orthorhombic V<sub>5</sub>Pd [Cmmm] by HSE06 hybrid DFT (remark: without LO-TO splitting) => highest-frequency Γ mode without LO–TO splitting 303 1/cm
trigonal ordered AlAs<sub>0.5</sub>Sb<sub>0.5</sub> [P3m1] by DFT (PBEsol) (remark: without LO-TO splitting) => highest-frequency Γ mode without LO–TO splitting 354 1/cm
orthorhombic CsCoS<sub>2</sub> [Immm], -3.6% [001] uniaxial strain by MACE-MPA-0 (machine-learned potential) (remark: doubtful: it relaxed to a cell whose proportions differ from the given one's by over 8%; without LO-TO splitting) => highest-frequency Γ mode without LO–TO splitting 313 1/cm
orthorhombic FeSeS [Pmn2<sub>1</sub>], shear strain of +1.5% between the [010] and [001] directions by r2SCAN meta-GGA (remark: without LO-TO splitting) => highest-frequency Γ mode without LO–TO splitting 408 1/cm
ilmenite-type ZnGeO<sub>3</sub> [R-3], under biaxial strain of +3% in the (11-20) plane by DFT (PBEsol) (remark: doubtful: a label or description may not fit the structure that was computed; without LO-TO splitting) => highest-frequency Γ mode without LO–TO splitting 714 1/cm
monoclinic ordered InSeBr<sub>0.5</sub>I<sub>0.5</sub> [Cm], in the unit cell of In<sub>2</sub>Te<sub>2</sub>BrI by r²SCAN+D3(BJ) (remark: without LO-TO splitting) => highest-frequency Γ mode without LO–TO splitting 243 1/cm
monoclinic PbHg<sub>2</sub>ZnSe<sub>4</sub> [Pm] by r2SCAN meta-GGA (remark: without LO-TO splitting) => highest-frequency Γ mode without LO–TO splitting 206 1/cm
Ba2Al2Se5 [P-3m1] by optB88-vdW (remark: without LO-TO splitting) => highest-frequency Γ mode without LO–TO splitting 424 1/cm
monoclinic ordered CdS<sub>0.25</sub>Se<sub>0.75</sub> [Pm], under biaxial strain of -1.6% in the (001) plane by DFT (PBEsol) (remark: without LO-TO splitting) => highest-frequency Γ mode without LO–TO splitting 270 1/cm
cubic YbNi<sub>4</sub>Cd [F-43m], -3% equibiaxial strain in (111), other strain components zero by SevenNet-0 (machine-learned potential) (remark: without LO-TO splitting) => highest-frequency Γ mode without LO–TO splitting 314 1/cm
hexagonal TaRhPt [P6<sub>3</sub>/mmc], in the unit cell of TaRhCo by DFT (PBEsol) (remark: without LO-TO splitting) => highest-frequency Γ mode without LO–TO splitting 281 1/cm
tetragonal VGeAs [I4mm] by DFT-LDA (remark: without LO-TO splitting) => highest-frequency Γ mode without LO–TO splitting 256 1/cm
cubic Ge<sub>3</sub>As<sub>4</sub> [Fd-3m] by PET-OMat-S (machine-learned potential) (remark: without LO-TO splitting) => highest-frequency Γ mode without LO–TO splitting 218 1/cm
Ba3Hf2O7 [I4/mmm] by DFT (PBEsol) (remark: without LO-TO splitting) => highest-frequency Γ mode without LO–TO splitting 672 1/cm
tetragonal ordered W<sub>0.5</sub>Mo<sub>0.5</sub>Pt<sub>2</sub> [P4/mmm], +2.4% strain along the [001] axis, no transverse cell relaxation by DFT (PBEsol) (remark: without LO-TO splitting) => highest-frequency Γ mode without LO–TO splitting 224 1/cm
Cs2NaFeCl6 double perovskite [Fm-3m], +1.5% shear strain between [001] and [110] by MACE-MPA-0 (machine-learned potential) (remark: without LO-TO splitting) => highest-frequency Γ mode without LO–TO splitting 254 1/cm [observed: unstrained Cs2NaFeCl6 (Fm-3m): highest zone-centre phonon 299.7 cm⁻¹ (single crystal, 110 K, polarised Raman scattering)]
cubic Be<sub>3</sub>HgTe<sub>4</sub> [P-43m], +3% equibiaxial strain in (110), other strain components zero by r2SCAN meta-GGA (remark: without LO-TO splitting) => highest-frequency Γ mode without LO–TO splitting 441 1/cm
In5GaP4Sb2 [C222], +0.5% uniaxial strain along [010] by HSE06 hybrid DFT (remark: without LO-TO splitting) => highest-frequency Γ mode without LO–TO splitting 331 1/cm
tetragonal SrLaCo<sub>2</sub>N<sub>2</sub> [P-4m2] by DFT (PBEsol) (remark: without LO-TO splitting) => highest-frequency Γ mode without LO–TO splitting 799 1/cm
rhombohedral In<sub>2</sub>Al<sub>5</sub>Sb<sub>7</sub> [R3m], in the unit cell of In<sub>2</sub>Ga<sub>5</sub>Sb<sub>7</sub> by DFT (PBEsol) (remark: without LO-TO splitting) => highest-frequency Γ mode without LO–TO splitting 326 1/cm
alpha-Ge<sub>3</sub>N<sub>4</sub>, +2.4% strain along the [11-20] axis, no transverse cell relaxation by r2SCAN meta-GGA (remark: without LO-TO splitting) => highest-frequency Γ mode without LO–TO splitting 879 1/cm [observed: unstrained Ge3N4 (Fd-3m): highest zone-centre phonon 856 cm⁻¹ (powder, Raman spectroscopy)]
trigonal ordered Mg<sub>0.25</sub>Zn<sub>0.75</sub>S<sub>0.75</sub>Te<sub>0.25</sub> [P3m1] by DFT (PBEsol) (remark: without LO-TO splitting) => highest-frequency Γ mode without LO–TO splitting 363 1/cm
PbHg4S4Se [R3m] by PET-OMAD-S (machine-learned potential) (remark: without LO-TO splitting) => highest-frequency Γ mode without LO–TO splitting 258 1/cm
K2SnZn2Te4 [C2/m] by DFT (PBEsol) (remark: without LO-TO splitting) => highest-frequency Γ mode without LO–TO splitting 194 1/cm